DFT results

formula & space group & system & method & remark & theoretical band gap [eV] & observed \\
\hline
In2Cs2Br3F3 & R3m & +3.6% equibiaxial strain in (0001) & LDA & - & 2.44 & - \\
Mo3WS6Se2 & P3m1 & +3% equibiaxial strain in (0001) & LDA & doubtful: so small a gap may close between the k-points & 0.02 & - \\
AlInPAs & R3m & constrained to the InGaPAs lattice & PBEsol & - & 0.74 & - \\
GaSc2YN4 & I4/mmm & - & HSE06 & - & 1.54 & - \\
Li6SbBi & R-3m & - & PBEsol & - & 0.52 & - \\
β-MgCl2 & P-3m1 & - & GW (G₀W₀@PBE) & - & 8.17 & MgCl2 (R-3m): band gap = 7.5 eV (estimated from Cl K X-ray emission and absorption spectra) \\
NbLaPb2O6 & C2/m & +1% equibiaxial strain in (010) & HSE06@PBE & - & 3.10 & - \\
TiZrPbSnO6 & Imm2 & +2.4% equibiaxial strain in (001) & r²SCAN & - & 1.91 & - \\